Computed values

Task: estimate the HSE06 result for K2BaMo2O8 (space group R-3m, no. 166).
Answer: calculated band-gap energy 5.98 eV

Task: estimate the r2SCAN result for FeAl (space group Imma, no. 74) (+2% biaxial strain in the (001) plane).
Answer: calculated band-gap energy 0.00 eV
Experiment gives unstrained FeAl (Pm-3m) a band gap of 0 eV (metallic, no gap).

Task: estimate the GAM result for Li3BaSr2P3 (space group R32, no. 155).
Answer: calculated band-gap energy 0.62 eV

Task: estimate the MVS result for HfSnO4 (space group Cmmm, no. 65).
Answer: calculated band-gap energy 3.36 eV

Q: What does r2SCAN give for ZnSn3 (space group I4/mmm, no. 139)?
A: The calculated band-gap energy is 0.00 eV.

Task: estimate the HSE06 result for In3N2P (space group P3m1, no. 156).
Answer: calculated band-gap energy 0.00 eV

Q: What does r2SCAN give for Ti3Ir2AuGa2Al (space group Amm2)?
A: The calculated band-gap energy is 0.00 eV.

Task: estimate the LDA result for Sc4SnN2Se (space group P-6m2) (on the lattice of Sc4SnC2Se).
Answer: calculated band-gap energy 0.00 eV